{"formula": "MgGe2HgTe4", "sg": "P2/m", "xc": "r2SCAN meta-GGA", "remark": "without LO-TO splitting", "ω_max(Γ) [cm-1]": 201}
{"formula": "calcium tungstate", "sg": "P2/c", "xc": "PET-OMAD-S (machine-learned potential)", "remark": "without LO-TO splitting", "ω_max(Γ) [cm-1]": 883, "experiment": "CaWO4 (I41/a): highest zone-centre phonon = 910 cm⁻¹ (spontaneous Raman)"}
{"formula": "Ge3SiO8", "sg": "Cmmm", "xc": "DFT (PBEsol)", "remark": "without LO-TO splitting", "ω_max(Γ) [cm-1]": 845}
{"formula": "Hg3Zn3S4Se2", "sg": "P3m1", "xc": "r2SCAN meta-GGA", "remark": "without LO-TO splitting", "ω_max(Γ) [cm-1]": 326}
{"formula": "gallium arsenide", "xc": "HSE06 hybrid DFT", "remark": "without LO-TO splitting", "ω_max(Γ) [cm-1]": 268, "experiment": "highest zone-centre phonon = 268.2 cm⁻¹ (far-infrared ellipsometry)"}
{"formula": "Ti₄MoCu₃ intermetallic", "sg": "P4mm", "xc": "HSE06 hybrid DFT", "remark": "without LO-TO splitting", "ω_max(Γ) [cm-1]": 292}
{"formula": "CaMgAu₂In₂ intermetallic", "sg": "P3̄m1", "case": "using the SrMgAu₂In₂ cell parameters", "xc": "PET-MAD-S 1.6 (machine-learned potential)", "remark": "without LO-TO splitting", "ω_max(Γ) [cm-1]": 185}
{"formula": "magnesium lead tin selenide MgPbSn₄Se₆", "sg": "P2/m", "case": "shear strain of +3.6% between the [001] and [010] directions", "xc": "SevenNet-l3i5 (machine-learned potential)", "remark": "without LO-TO splitting", "ω_max(Γ) [cm-1]": 199}
{"formula": "hafnon (hafnium silicate)", "xc": "r²SCAN+D3(BJ)", "remark": "without LO-TO splitting", "ω_max(Γ) [cm-1]": 1035, "experiment": "highest zone-centre phonon = 1018 cm⁻¹ (Raman spectroscopy)"}
{"formula": "scandium ruthenium cobalt carbide ScRuCo₂C", "sg": "P4/mmm", "case": "-1% (001) biaxial strain", "xc": "HSE06 hybrid DFT", "remark": "doubtful; without LO-TO splitting", "ω_max(Γ) [cm-1]": 630}
{"formula": "Ca2AuZn2", "sg": "Immm", "xc": "HISS", "remark": "without LO-TO splitting", "ω_max(Γ) [cm-1]": 205}
{"formula": "potassium silver rhodium hydride K₂AgRhH₆", "sg": "P3̄m1", "xc": "HSE06 hybrid DFT", "remark": "without LO-TO splitting", "ω_max(Γ) [cm-1]": 1866}